Calculated properties

compound & space group & lab value & functional & result \\
\hline
BaTi$_{5}$O$_{11}$ & P2$_{1}$/c, No. 14 & - & DFT-r2SCAN & bandgap pressure coefficient α$_{P}$ -6.1 meV/GPa; computed ∂E$_{g}$/∂(ln V) 0.85 eV; computed a$_{V}$ (lowest direct gap) 0.85 eV; bulk modulus −V(∂P/∂V) 139 GPa \\
CoF2 & Fm-3m & CoF2 (P42/mnm): bulk modulus = 108.7 GPa & r2SCAN+U & bandgap pressure coefficient α$_{P}$ 21.0 meV/GPa; computed ∂E$_{g}$/∂(ln V) -2.91 eV; computed a$_{V}$ (lowest direct gap) -0.26 eV; volume dependence of the magnetic moment, ∂ln m/∂ln V 0.04; bulk modulus −V(∂P/∂V) 139 GPa \\
RuSbAs & Pmn2$_{1}$, No. 31 & - & DFT-r2SCAN & bandgap pressure coefficient α$_{P}$ 4.0 meV/GPa; computed ∂E$_{g}$/∂(ln V) -0.56 eV; computed a$_{V}$ (lowest direct gap) -0.88 eV; bulk modulus −V(∂P/∂V) 140 GPa \\
BaPtS3 & P63/mmc & - & DFT-r2SCAN & bandgap pressure coefficient α$_{P}$ -46.1 meV/GPa; computed ∂E$_{g}$/∂(ln V) 2.20 eV; computed a$_{V}$ (lowest direct gap) 2.60 eV; bulk modulus −V(∂P/∂V) 47.6 GPa \\
CdBe$_{2}$Se$_{3}$ & Fdd2, No. 43 & - & DFT-r2SCAN & bandgap pressure coefficient α$_{P}$ 61.0 meV/GPa; computed ∂E$_{g}$/∂(ln V) -4.11 eV; computed a$_{V}$ (lowest direct gap) -4.11 eV; bulk modulus −V(∂P/∂V) 67.3 GPa \\
AlMo$_{4}$Te$_{4}$Se$_{4}$ & F$\bar{4}$3m, No. 216 & - & DFT-r2SCAN & bandgap pressure coefficient α$_{P}$ -17.5 meV/GPa; computed ∂E$_{g}$/∂(ln V) 1.13 eV; computed a$_{V}$ (lowest direct gap) 0.73 eV; volume dependence of the magnetic moment, ∂ln m/∂ln V 0.60; bulk modulus −V(∂P/∂V) 64.6 GPa \\
LaFeF$_{6}$ & Fm$\bar{3}$m, No. 225 & - & r2SCAN+U & bandgap pressure coefficient α$_{P}$ -6.5 meV/GPa; computed ∂E$_{g}$/∂(ln V) 0.53 eV; computed a$_{V}$ (lowest direct gap) 0.52 eV; volume dependence of the magnetic moment, ∂ln m/∂ln V 0.02; bulk modulus −V(∂P/∂V) 80.8 GPa \\
C$_{7}$H$_{11}$N$_{3}$O$_{5}$ & P2$_{1}$, No. 4 & - & r2SCAN+rVV10 & bandgap pressure coefficient α$_{P}$ -69.3 meV/GPa; computed ∂E$_{g}$/∂(ln V) 1.07 eV; computed a$_{V}$ (lowest direct gap) 0.77 eV; bulk modulus −V(∂P/∂V) 15.4 GPa \\